According to MACE-MPA-0 (machine-learned potential), cubic InAl3N4 (space group P-43m) has a polycrystalline shear wave velocity of 4.726 km/s and a Debye temperature (elastic) of 688.0 K.

According to PBEsol, rhombohedral Nb4Li3KO12 (space group R3) has a density of 4.550 g cm⁻³, an average nearest-neighbour interatomic distance of 1.959 Å, a lattice parameter a of 5.330 Å, a cell parameter along the c axis of 27.75 Å, a mean separation ⟨d⟩ between lithium and its 6 closest neighbors of 2.223 Å and a mean separation ⟨d⟩ between potassium and its 6 closest neighbors of 2.615 Å.

At the PBE+D3 level, a two-dimensional structure of hexagonal In2SeS (space group P6_3mc) (2 layers thick) (remark: doubtful) shows an E_vac − E_CBM of 4.9 eV.

At the PBE level, a neutral Zr-on-Hf antisite (site 3 of 3) in Hf3ZrCN3 (space group R3m) (32-atom cell, from the pure elements) shows a ΔEf of 0.1 eV.

At the optB88-vdW level, the (010) surface of MnFe3 (space group Cmmm) (3.9 Å film) (remark: doubtful) shows a net magnetization of 1.7 μB/atom.

At the PBEsol level, V_Ta⁰ in monoclinic Mo2WTaN4 (space group P2/m) (32-atom cell, μi = μi(pure element)) shows a ΔEf of 1.8 eV.

At the PBEsol level, monoclinic GaAlP2O8 (space group C2) shows a bulk modulus B0 of 14 GPa. Experiment gives Al0.5Ga0.5PO4 (alloy, C2221) a bulk modulus of 19 GPa (synchrotron X-ray diffraction in a diamond anvil cell).

At the PBEsol level, the rhombohedral Cd2SSe(11-20) surface (space group R-3m) (3.9 Å thick) shows an ionisation energy of 5.3 eV.

At the HSE06@PBE level, a (11-20) slab of trigonal magnesium germanium nitride (MgGeN2) (space group P3m1) (9.6 Å thick) shows an E_vac − E_CBM of 3.7 eV.

At the LAK level, triclinic Mo2NbTaAs8 (space group P1) shows a theoretical electronic band gap of 0.0 eV.

At the PBE0@PBE level, a two-dimensional structure of rhombohedral Sb2Se2Te (space group R3m) (1-layer slab) shows a theoretical electronic band gap of 1.6 eV.

According to PET-MAD-S 1.6 (machine-learned potential), the monoclinic GeSi2N4(010) surface (space group P2_1/m) (4.5 Å thick) has a surface energy per unit area of 2.8 J/m^2.

At the PBEsol level, Ge_As in hexagonal Hf3As2S3 (space group P-62m) (1 out of 6) shows a near-Fermi-level density of states (DOS, window half-width ≈ 0.4 eV) of 0.239 states/eV per atom.

According to PET-OMat-S (machine-learned potential), monoclinic Ni3Pt2 (space group C2/m) has a volume per atom of 13 Å3/atom.

At the SCAN level, the wurtzite aluminum arsenide(10-10) surface (space group P6_3mc) (13.9 Å thick) shows an E_vac − E_CBM of 3.8 eV. Measurements on AlAs (F-43m) find an electron affinity of 3.5 eV (300 K).

According to PBE, Hg_Al (site 3 of 5) in monoclinic Al7ScN8 (space group Cm) (7.14% Hg doping) has a net spin magnetisation per cell of 0.999 μ_B and a maximum site-projected spin moment of 0.181 μ_B.

According to PBE, As_Te (next to 4 Bi and 2 Sb) in orthorhombic BiSbTe3 (space group Immm) (16.7% As doping) has a lattice parameter a of 4.290 Å, a unit-cell parameter b of 6.361 Å, a cell parameter along the c axis of 24.02 Å, an avg. dopant–NN distance (6 neighbors) of 3.121 Å and a ΔV/V (per-atom volumes) of -1.186 %.

According to SevenNet-l3i5+D3(BJ) (machine-learned potential), rhombohedral MgGaAlS4 (space group R3m) has an enthalpy of formation of -1.0 eV/atom.

At the PET-MAD-S 1.6 (machine-learned potential) level, rhombohedral Al4GaAs4Sb (space group R3m) shows a volume per atom of 24 Å3/atom.

At the PW91 level, the tetragonal Ru2LaP2(101) surface (space group I4/mmm) (3.8 Å thick) shows a near-Fermi-level density of states (DOS, window half-width ≈ 0.2 eV) of 1.190 states/eV per atom.

According to LDA (VWN), the theta-tantalum nitride(11-20) surface (8.8 Å thick) (remark: doubtful: it includes the strain energy of another functional's geometry) has a surface energy per unit area of 3.6 J/m^2.

According to MACE-MPA-0 (machine-learned potential), the monoclinic Ni4CaSrAs4(010) surface (space group C2/m) (8.2 Å thick) has a surface energy per unit area of 0.8 J/m^2.

According to r2SCAN, hexagonal AgMg14Sb (space group P-6m2) has a lattice parameter a of 6.271 Å and a cell parameter along the c axis of 10.22 Å.

According to rev-vdW-DF2, monoclinic AlGaSeS2 (space group Cm) (remark: doubtful: it includes the strain energy of another functional's geometry) has a formation energy referenced to the Cm phases of GaAlS3 and GaAlSe3 of 1.051 meV atom⁻¹.

At the r2SCAN level, the monoclinic Ni2GeSi(100) surface (space group P2_1) (9.2 Å thick) shows a surface energy per unit area of 0.6 J/m^2.

According to MACE-MPA-0 (machine-learned potential), InCu3O2 (space group P2) has an enthalpy of formation of -0.5 eV/atom.

According to PBEsol, a (001) film of NbH (about 8 Å thick) has a WF of 3.8 eV.

According to PBE, the tetragonal Al2PtCo(110) surface (space group P4/mmm) (8.5 Å thick) has a near-Fermi-level density of states (DOS, window half-width ≈ 0.2 eV) of 0.459 states/eV per atom, a spin polarisation in the vicinity of the Fermi level of -4.35 % and a maximum site-projected spin moment of 0.313 μ_B.

At the r2SCAN level, the orthorhombic Mo2WTa2(010) surface (space group Fmmm) (9.1 Å thick) shows an average nearest-neighbour interatomic distance of 2.722 Å, a slab thickness between the outermost nuclei of 6.970 Å and a minimum nearest-neighbour distance of 2.685 Å.

According to optB88-vdW, a sheet of Hf3S5Se (space group Cm) (1 layer) has a theoretical electronic band gap of 1.1 eV. In the lab, bulk Hf3S5Se (alloy, P-3m1) shows a band gap of 1.73 eV (300 K, optical absorption edge).

According to PBEsol, the tetragonal TiHfSr2O6(100) surface (space group I4/m) (5.6 Å thick) has an ionisation energy of 5.4 eV.

According to PBEsol, N substituting for O in alpha-quartz GeO2 (space group P3121) (5.56% N) has a theoretical max. energy gap near EF of 1.575 eV and a theoretical E_gap (HOMO-LUMO) of 1.045 eV. When undoped GeO2 (hexagonal, quartz type, P3121) is measured, the band gap is 6.6 eV.